Simulation summary

| crystal | space group | case | theory | remark | calculated VBM–CBM gap [eV] | measured |
|---|---|---|---|---|---|---|
| Ru₄Ge₃C | R3 | uniaxial strain ∥ [0001]: +1.5%, transverse dimensions constant | GGA-PBE | doubtful: the gap is so narrow that the bands may be crossed or inverted | 0.06 | - |
| arsenic(III) selenide | C2/m | under biaxial strain of +2% in the (100) plane | PBE+D3(BJ) | doubtful | 0.40 | unstrained As2Se3 (amorphous): optical gap 1.75 eV (approximate) |
| Pb2HfTiO6 | Pmm2 | +1.6% biaxial strain in the (001) plane | DFT-LDA | - | 2.32 | - |
| Si₇C₃Ge₄ | R3m | - | DFT-LDA | - | 0.00 | - |
| CaSnZr₂O₆ | P4/mmm | constrained to the PbSnZr₂O₆ lattice | GGA-PBEsol | - | 2.61 | - |
| scandium orthoniobate | Pmn2₁ | constrained to the YNbO₄ lattice | PBE+rVV10L | - | 2.88 | unstrained ScNbO4 (monoclinic wolframite-type, P2/c): band gap 4.8 eV (powder, UV-vis diffuse reflectance) |
| rutile hafnium dioxide | - | - | HSE | - | 5.63 | HfO2 (amorphous): band gap 5.7 eV (electron energy loss spectroscopy) |
| MgZnO₂ | P3m1 | under biaxial strain of +1.6% in the (0001) plane | GGA-PBEsol | - | 1.32 | MgZnO2 (alloy, P63mc): band gap 4.5 eV (film) |
| CdZn₅O₆ | Cm | under biaxial strain of -1.2% in the (100) plane | revPBE | - | 0.55 | - |
| PbZnTe₂ | P6̄m2 | P = 0.5 GPa | PBE+D3(BJ) | - | 0.29 | - |
| caesium bromide | Pm3̄m | constrained to the TlBr lattice | GW (G0W0 from PBE) | - | 6.28 | unstrained CsBr (CsCl type, Pm-3m): band gap 7.3 eV (mostly low-temperature values) |
| VPtTe4 | C2/m | -0.75% uniaxial strain along [001] | PBE+D3(BJ) | - | 0.00 | - |
| B2NP | C2/m | at 1.5 GPa | DFT-LDA | - | 0.00 | - |
| trigonal Se | P3121 | - | HSE06@PBE | - | 1.68 | band gap 1.8 eV (hexagonal selenium, quoted experimental value) |
| ReMnAl₂Ge₂ | P4̄m2 | - | GGA-PBEsol | - | 0.00 | - |
| Pd₃Ni₅ | Pm | under biaxial strain of +2.4% in the (001) plane, other dimensions fixed | AM05 | - | 0.00 | - |